First-principles data

formula	space group	experimental value	theory	calculated smallest direct gap [eV]
MgCdS2	R-3m	-	evGW0@PBEsol	3.030
scandium niobate (ScNbO4)	Cmc2_1, #36	ScNbO4 (monoclinic wolframite-type, P2/c): band gap 4.8 eV (powder, UV-vis diffuse reflectance)	HSE	4.573